Simulation summary

- trigonal Zn8S4Se3Te [P3m1, no. 156], neutral S monovacancy (V_S) (site 3 of 4), 48-atom cell: DFT (PBEsol) calculated widest gap near the Fermi level 0.295 eV, calculated gap between filled and empty levels 0.295 eV
- trigonal ZrSn3S8 [P3m1, no. 156], substitutional Pb impurity at the Sn site (Pb_Sn) (site 3 of 3), 16.7% Pb: r2SCAN+D3(BJ) calculated widest gap near the Fermi level 0.838 eV, calculated gap between filled and empty levels 0.838 eV
- rhombohedral RaB2PbO6 [R-3, no. 148], substitutional Al impurity at the B site (Al_B), 1 in 8: DD-PBE0 (remark: doubtful) calculated widest gap near the Fermi level 4.125 eV
- CsSrN9 [C2/c]: HISS calculated widest gap near the Fermi level 5.767 eV, calculated gap between filled and empty levels 5.767 eV
- cubic double perovskite Sr2AlTaO6, substitutional Se impurity at the O site (Se_O), 1 in 24: hybrid DFT (HSE06) calculated widest gap near the Fermi level 4.620 eV, calculated gap between filled and empty levels 4.620 eV
- Ga2Al2P3As [Pm]: hybrid DFT (HSE06) calculated widest gap near the Fermi level 2.075 eV, calculated gap between filled and empty levels 2.075 eV
- tetragonal Ga8As5Sb3 [P-4, no. 81], substitutional S impurity at the As site (S_As) (site 2 of 4), 1 in 10: DFT (r2SCAN) calculated widest gap near the Fermi level 0.413 eV, calculated gap between filled and empty levels 0.000 eV
- Ni3V2O8 [Cmce]: HSEsol calculated widest gap near the Fermi level 3.478 eV, calculated gap between filled and empty levels 3.478 eV, largest spin moment on one atom 1.712 μB; vs observed: band gap = 2.29 eV (Kagome staircase, single crystal, 300 K, optical absorption), ordered moment = 2.28 μB (single crystal, for Ni, 0.1 K, single-crystal neutron diffraction)
- tetragonal Na2HgSnSe4 [I-4, no. 82], substitutional Ag impurity at the Hg site (Ag_Hg), 1 in 4: DFT (PBEsol) calculated widest gap near the Fermi level 0.557 eV, calculated gap between filled and empty levels 0.122 eV
- BaH2At [Cm], neutral At vacancy (7-fold site), 32-atom cell: DFT (LDA) calculated widest gap near the Fermi level 2.146 eV, calculated gap between filled and empty levels 0.330 eV
- beta-cristobalite SiO2 [I-42d, no. 122], substitutional Ir impurity at the Si site (Ir_Si), 1 in 16: HISS (remark: doubtful) calculated widest gap near the Fermi level 3.779 eV; vs observed: undoped SiO2 (phase not stated): band gap = 9.0 eV (indirect)
- chalcopyrite AgInSe2, substitutional S impurity at the Se site (S_Se), 1 in 20: hybrid DFT (HSE06) calculated widest gap near the Fermi level 1.078 eV, calculated gap between filled and empty levels 1.078 eV; vs observed: undoped AgInSe2 (I-42d): band gap = 1.2 eV
- triclinic Cd5Hg2Se7 [P1, no. 1], neutral Cd monovacancy (V_Cd) (site 2 of 5), 28-atom cell: DFT (r2SCAN) calculated widest gap near the Fermi level 0.724 eV, calculated gap between filled and empty levels 0.000 eV
- LiAlP2S6, Te substituting for P in a sheet, 1 in 8: sX-LDA (remark: doubtful) calculated widest gap near the Fermi level 1.156 eV
- trigonal AgAlS2 [P3m1, no. 156], substitutional Ge impurity at the Al site (Ge_Al), 5.56% Ge: DFT (PBEsol) (remark: doubtful) calculated widest gap near the Fermi level 0.712 eV; vs observed: undoped AgAlS2 (I-42d): band gap = 3.13 eV (single crystal, room-temperature gap)
- monoclinic Mg3Se2Te [Cc, no. 9], substitutional As impurity at the Te site (As_Te), 1 in 8: hybrid DFT (HSE06) calculated widest gap near the Fermi level 1.738 eV, calculated gap between filled and empty levels 1.261 eV, net spin moment of the cell 1 μB, largest spin moment on one atom 0.433 μB
- orthorhombic Ag2HgSiS2Se2 [Fmm2, no. 42]: hybrid DFT (HSE06) calculated widest gap near the Fermi level 1.075 eV, calculated gap between filled and empty levels 1.075 eV
- rhombohedral Ga3AlN4 [R3m, no. 160]: hybrid DFT (HSE06) calculated widest gap near the Fermi level 3.441 eV, calculated gap between filled and empty levels 3.441 eV; vs observed: Al0.25Ga0.75N (alloy, amorphous): optical gap = 4.1 eV (film, from transmission cutoff near 300 nm, UV-visible transmission)
- monoclinic FeBi2HfO6 [P2_1/c, no. 14], substitutional Sn impurity at the Bi site (Sn_Bi), 1 in 8: revPBE0 (remark: doubtful: the result may owe much to the strain of another method's geometry) calculated widest gap near the Fermi level 1.237 eV, calculated gap between filled and empty levels 1.237 eV
- tetragonal Ba3Tb2O5Cl2 [I4/mmm, no. 139], substitutional Sr impurity at the Tb site (Sr_Tb), 1 in 4: HISS (remark: doubtful) calculated widest gap near the Fermi level 2.060 eV
- monoclinic HfS3 [P2_1/m, no. 11], substitutional Al impurity at the Hf site (Al_Hf), 1 in 8: r2SCAN+D3(BJ) calculated widest gap near the Fermi level 0.899 eV, calculated gap between filled and empty levels 0.239 eV; vs observed: undoped HfS3 (ZrSe3 type, P21/m): optical gap = 2.8 eV (optical absorption)
- rhombohedral Be2Zn5S4Se3 [R3m, no. 160], neutral Zn monovacancy (V_Zn) (site 4 of 5), 56-atom cell: DFT (r2SCAN) calculated widest gap near the Fermi level 2.476 eV, calculated gap between filled and empty levels 0.000 eV
- orthorhombic In2S3 [Fddd, no. 70]: B3PW91 calculated widest gap near the Fermi level 2.203 eV, calculated gap between filled and empty levels 2.203 eV; vs observed: In2S3 (I41/amd): band gap = 2.1 eV
- hexagonal ZnTiO3, substitutional Ir impurity at the Ti site (Ir_Ti), 1 in 8: DD-r2SCANH calculated widest gap near the Fermi level 2.215 eV, calculated gap between filled and empty levels 2.215 eV, net spin moment of the cell 1 μB, largest spin moment on one atom 0.602 μB; vs observed: undoped ZnTiO3 (R-3): band gap = 3.1 eV
- monoclinic Ba4Bi2S [C2/m, no. 12], neutral native S interstitial (S_i), 28-atom cell: evGW0@r2SCAN calculated widest gap near the Fermi level 0.773 eV, calculated gap between filled and empty levels 0.773 eV
- YScO4 [Cm]: DFT (r2SCAN) calculated widest gap near the Fermi level 4.135 eV, calculated gap between filled and empty levels 4.135 eV
- tetragonal SrCu2O2 [I4_1/amd, no. 141], substitutional Ti impurity at the Sr site (Ti_Sr), 1 in 6: DD-r2SCANH (remark: doubtful) calculated widest gap near the Fermi level 1.048 eV; vs observed: undoped SrCu2O2 (I41/amd): band gap = 3.3 eV (298 K)
- KBr3 [R-3m], neutral K vacancy, 32-atom cell: DFT (LDA) calculated widest gap near the Fermi level 1.798 eV, calculated gap between filled and empty levels 0.000 eV
- Rb2Mg3GeP4 [C222], neutral He interstitial, 30-atom cell: HLE16 calculated widest gap near the Fermi level 1.609 eV, calculated gap between filled and empty levels 1.609 eV
- CaCdI4 [C2/m], neutral I-on-Ca antisite, 36-atom cell: DFT (LDA) calculated widest gap near the Fermi level 0.949 eV, calculated gap between filled and empty levels 0.359 eV
- monoclinic In7GaSe7S [Pm, no. 6], neutral O interstitial defect (O_i), 32-atom cell: HSE06+D3(BJ) calculated widest gap near the Fermi level 1.399 eV, calculated gap between filled and empty levels 1.399 eV
- scheelite-type YVO4 [I41/a], Bi substituting for Y, 25% Bi: HISS calculated widest gap near the Fermi level 4.571 eV, calculated gap between filled and empty levels 4.571 eV; vs observed: undoped YVO4 (zircon, I41/amd): band gap = 3.8 eV (single crystal, optical absorption and reflectance)